{"formula": "orthorhombic Rb₂MoO₂F₄", "sg": "Ama2, No. 40", "xc": "r²SCAN", "atomic volume [Å³/atom]": 16.7}
{"formula": "rhombohedral GdNiO₃", "sg": "R3̄c, No. 167", "xc": "r²SCAN", "remark": "the magnetic order is undecided", "maximum magnetic moment on an individual atom [Bohr magnetons]": 6.86, "magnetization [T]": 1.76, "spin polarization ratio at the Fermi energy (absolute value) [%]": 100, "energy gain of the FM state over the most stable alternative spin configuration [meV per magnetic atom]": 2, "experiment": "GdNiO3 (Pnma): saturation moment per atom 1.5 μB (powder, in a saturating field, 2 K, magnetization to 14 T)"}
{"formula": "delafossite AuAlO₂", "sg": "R3̄m, No. 166", "xc": "r²SCAN", "CBM effective mass [m₀]": 0.59}
{"formula": "triclinic ordered PdI₀.₅Cl₁.₅", "sg": "P1, No. 1", "xc": "HSE06", "calculated band gap [eV]": 1.38}
{"formula": "orthorhombic NaCaSb", "sg": "Pnma, No. 62", "xc": "HSE06", "calculated band gap [eV]": 1.73}
{"formula": "rhombohedral K₂Sn(BO₃)₂", "sg": "R3̄m, No. 166", "xc": "HSE06", "calculated smallest direct gap [eV]": 4.31, "calculated electronic band gap E_g with SOC included [eV]": 4.31}
{"formula": "Cs2LiAlCl6", "sg": "Fm-3m", "xc": "PBEsol", "remark": "without LO-TO splitting", "highest-frequency Γ mode without LO–TO splitting [1/cm]": 337}
{"formula": "orthorhombic TlF", "sg": "Cmcm, No. 63", "xc": "HSE06", "calculated band gap [eV]": 3.46}
{"formula": "alpha-ZrNCl", "sg": "Pmmn", "xc": "r2SCAN+D4", "atomic volume [Å³/atom]": 20.0, "experiment": "ZrNCl (R-3m): volume 17.29 Å³/atom (diffraction)"}
{"formula": "rhombohedral LuAlF₆", "sg": "R3̄, No. 148", "xc": "r2SCAN+rVV10", "atomic volume [Å³/atom]": 12.9}
{"formula": "Ga2SiO5", "sg": "P-1", "xc": "r²SCAN", "DOS effective mass of electrons m_de [m₀]": 0.35, "smallest principal value of the conduction-band effective mass tensor [m₀]": 0.34, "heaviest principal electron mass [m₀]": 0.38, "vertical energy gap from the conduction band edge to the next band up [eV]": 1.87, "density of states effective mass of holes m_dh [m₀]": 4.82, "minimum eigenvalue of the hole effective-mass tensor [m₀]": 2.15}
{"formula": "cubic MgNiZn₂", "sg": "Fm3̄m, No. 225", "xc": "PBEsol", "atomic volume [Å³/atom]": 13.5}
{"formula": "hexagonal InGaO₃", "sg": "P6₃/mmc, No. 194", "xc": "r²SCAN", "crystallographic density D_x [g cm⁻³]": 6.71, "energy relative to the most stable decomposition products [meV per atom]": -2, "cohesive energy (E_coh) [eV atom⁻¹]": 4.72}
{"formula": "rhombohedral CsGeAs₃O₆", "sg": "R3, No. 146", "xc": "r²SCAN", "CBM effective mass [m₀]": 1.80}
{"formula": "cubic LiRaH₃", "sg": "Pm3̄m, No. 221", "case": "carriers: holes", "xc": "a thermal average over PBEsol's bands (fitted to HSE06's)", "valence-band conductivity effective mass based on HSE06 bands [m₀]": 0.471}
{"formula": "triclinic Na₂SnI₄", "sg": "P1̄, No. 2", "xc": "r²SCAN", "atomic volume [Å³/atom]": 39.0}
{"formula": "tetragonal La₃Th", "sg": "P4/mmm, No. 123", "xc": "r2SCAN+rVV10", "magnetization M [Bohr magnetons per atom]": 0.00}
{"formula": "trigonal ordered Mg₀.₂₅Zn₀.₇₅O", "sg": "P3m1, No. 156", "xc": "HSE06", "calculated smallest direct gap [eV]": 2.93, "crystallographic density D_x [g cm⁻³]": 4.96, "energy relative to the most stable decomposition products [meV per atom]": 21, "experiment": "Mg0.25Zn0.75O (alloy, P63mc): band gap 3.83 eV (film, optical absorption)"}
{"formula": "orthorhombic BeSiS", "sg": "Pnma, No. 62", "xc": "r²SCAN", "atomic volume [Å³/atom]": 16.5}
{"formula": "SrCdSbH", "sg": "P3m1", "xc": "r²SCAN", "maximum piezoelectric coupling k² of a plate's thickness-extension mode [%]": 5.3, "highest effective piezoelectric coefficient d_33 along any direction [pC/N]": 14.9, "highest longitudinal piezoelectric stress constant [C/m2]": 0.64, "largest transverse piezoelectric stress coefficient e31,f of a film clamped in plane [C/m2]": 0.43, "maximum longitudinal piezoelectric voltage coefficient [mV m/N]": 93.3, "highest thin-film figure of merit for energy harvesting (e31,f²/ε) [GPa]": 1.0}
{"formula": "ice XI (H₂O)", "xc": "r2SCAN+rVV10", "magnetization M [Bohr magnetons per atom]": 0.00}
{"formula": "monoclinic Ca₂AcCu₃O₆", "sg": "C2/m, No. 12", "xc": "r2SCAN+rVV10", "lowest plasma energy ħω_p over all polarisations [eV]": 0.30, "flat-surface solar absorptance [%]": 58, "localised surface plasmon Q factor (−ε_1/ε_2) for 633 nm light": 0.00, "R at 633 nm [%]": 20, "luminous transmittance in daylight (10 nm film) [%]": 88, "reflectance contrast between polarisations at 633 nm [points]": 5}
{"formula": "hexagonal MoAsTe", "sg": "P6₃/mmc, No. 194", "xc": "r2SCAN with spin-orbit coupling", "electronic band gap E_g at the r²SCAN+SOC level [eV]": 0.67}
{"formula": "orthorhombic PbMgSe₂", "sg": "Pmn2₁, No. 31", "xc": "r²SCAN", "clamped-ion dielectric permittivity ε(∞)": 9.82}
{"formula": "NbSeS2", "sg": "P-1", "xc": "r2SCAN+rVV10, averaged at 300 K", "⟨m_h*⟩ [m₀]": 1.10}
{"formula": "CaMgHf2N4", "sg": "R-3m", "xc": "r²SCAN", "enthalpy of formation [eV atom⁻¹]": -1.73}
{"formula": "RbSr3SbO6", "sg": "R-3c", "xc": "r²SCAN", "clamped-ion dielectric permittivity ε(∞)": 3.47, "min. optical phonon freq. (Γ point) [1/cm]": 41, "highest phonon frequency at Γ with the non-analytical term correction [1/cm]": 587}
{"formula": "orthorhombic LiSn₂Se₃", "sg": "Cmcm, No. 63", "xc": "r2SCAN with the coupling to phonons", "electronic heat capacity coefficient γ_el (r2SCAN functional) [mJ/(mol K²)]": 9.57}
{"formula": "cubic CsPaO₃", "sg": "Pm3̄m, No. 221", "xc": "r2SCAN, of the electrons alone, at long wavelengths", "refraction index": 2.143, "birefringence Δn": 0.000}
{"formula": "Ti3C2", "sg": "Immm", "xc": "r²SCAN", "enthalpy of formation [eV atom⁻¹]": -0.86}
{"formula": "tetragonal KLiTe", "sg": "P4/nmm, No. 129", "xc": "HSE06", "enthalpy of formation [eV atom⁻¹]": -1.21}
{"formula": "hexagonal Na₂O₂", "sg": "P6̄2m, No. 189", "xc": "r²SCAN", "clamped-ion dielectric permittivity ε(∞)": 2.36, "min. optical phonon freq. (Γ point) [1/cm]": 163, "highest phonon frequency at Γ with the non-analytical term correction [1/cm]": 861, "vibrational frequency of sodium moving in phase with its own copies [1/cm]": 233}